Computed values

[B3LYP] Cu2MgSiS4 in Pmn21: calculated band gap = 3.23 eV [measured: optical gap 3.2 eV (at an unstated temperature, by diffuse reflectance)]
[PBE0] disilicon dinitride oxide (Si2ON2) in Cmc21, No. 36: calculated band gap = 7.33 eV
[HSEsol] permingeatite (Cu3SbSe4): calculated band gap = 0.21 eV [measured: band gap 0.3 eV]
[r2SCAN0] Nd3Ga3Ge2O10S3 in P-62c, on the r2SCAN structure (remark: 4f levels left out): calculated band gap = 5.65 eV
[HSE06+D3] K2CuNbS4 in Fddd, No. 70: calculated band gap = 3.03 eV
[HSE06] wurtzite AlN in P63mc: calculated band gap = 5.61 eV [measured: band gap 6.28 eV (wurtzite, 300 K)]
[HSE06] RbPb2Br5 in I4/mcm, No. 140: calculated band gap = 3.90 eV [measured: optical gap 3.51 eV (tetragonal layered, powder, optical absorption spectroscopy)]
[HSE06] tetragonal γ-lithium aluminate: calculated band gap = 6.54 eV